Computed values

Q: What does PET-OMat-S (machine-learned potential) give for Rb2Si2Se5 (space group C2/c) (-2.4% biaxial strain in the (001) plane)?
A: The V/N is 34.7 Å³/atom.

Task: estimate the PET-OMat-S (machine-learned potential) result for ordered LuTe$_{0.5}$S$_{0.5}$ (space group P6$_3$/mmc).
Answer: V/N 23.1 Å³/atom

Q: What does HSE06 give for BiHgP (space group R3m) (remark: doubtful: it relaxed to a cell whose proportions differ from the given one's by over 8%)?
A: The V/N is 31.8 Å³/atom.

Task: estimate the PET-OMat-S (machine-learned potential) result for Hf2Zr2C2SeS (space group P3m1) (P3m1 order with 37% unlike pairs).
Answer: V/N 15.8 Å³/atom

Task: estimate the rigid-ion Morse (force field) result for O$_3$SiSr (space group Pm-3m) ((001)-plane biaxial strain: -1%).
Answer: V/N 10.4 Å³/atom
In the lab, unstrained O3SiSr (C2/c) shows a volume of 14.87 Å³/atom (293 K, diffraction).

Q: What does AM05 give for CrF$_2$O (space group P4/mmm) (remark: not the ground state)?
A: The V/N is 12.8 Å³/atom.

Task: estimate the PBEsol result for Cl$_6$KNaSr$_2$ (space group R3) ((10-10)-plane biaxial strain: -2.4%).
Answer: V/N 29.8 Å³/atom

Q: What does r2SCAN give for Ba3La3InO9 (space group R3)?
A: The V/N is 18.8 Å³/atom.

Task: estimate the MACE-MPA-0 (machine-learned potential) result for O$_2$Pb (space group Pnma) ((010)-plane biaxial strain: +1.5%).
Answer: V/N 14.1 Å³/atom
In experiments on unstrained O2Pb (P42/mnm), the volume is 13.88 Å³/atom (diffraction).

Q: What does AM05 give for Ta2MnIn (space group P4/mmm)?
A: The V/N is 16.7 Å³/atom.

Q: What does SevenNet-l3i5 (machine-learned potential) give for Al$_9$NiRu$_2$Ta$_4$ (space group P4mm)?
A: The V/N is 15.3 Å³/atom.

Task: estimate the r2SCAN result for Lu$_6$Se$_5$ (space group C2/m) ((001)-plane biaxial strain: -1.6%).
Answer: V/N 22.9 Å³/atom

Task: estimate the PBEsol result for In5As2Sb3 (space group R-3m).
Answer: V/N 25.5 Å³/atom

Task: estimate the rMS-RPBEl result for PuGa2 (space group P6/mmm).
Answer: V/N 19.7 Å³/atom

Task: estimate the rev-vdW-DF2 result for monoclinic LaAlCl6 (space group C2).
Answer: V/N 27.5 Å³/atom

Q: What does r2SCAN give for As$_2$Ge$_2$HfZr (space group P4mm)?
A: The V/N is 18.7 Å³/atom.

Task: estimate the r2SCAN result for Sr4Sb2S (space group I4/mmm).
Answer: V/N 36.9 Å³/atom

Task: estimate the HSE06 result for K$_2$N$_2$Ti (space group P-3m1) ((0001)-plane biaxial strain: -1.2%).
Answer: V/N 18.1 Å³/atom

Task: estimate the r2SCAN result for Bi$_3$GeO$_7$ (space group C222$_1$).
Answer: V/N 13.7 Å³/atom

Q: What does PBEsol give for Au$_4$PtSr (space group P-6m2)?
A: The V/N is 20.2 Å³/atom.

Q: What does PBEsol give for Li$_3$MgRu$_4$Zn$_4$ (space group Cm)?
A: The V/N is 13.3 Å³/atom.

Task: estimate the r2SCAN result for As$_4$Ca$_2$Ir$_3$ (space group P4mm) (uniaxial strain ε = -0.75% along [001]).
Answer: V/N 19.0 Å³/atom

Task: estimate the PBEsol result for Ag$_7$Pt$_3$ (space group C2/m).
Answer: V/N 16.0 Å³/atom

Q: What does HSE06 give for B$_2$MgS$_4$ (space group I4/m)?
A: The V/N is 17.4 Å³/atom.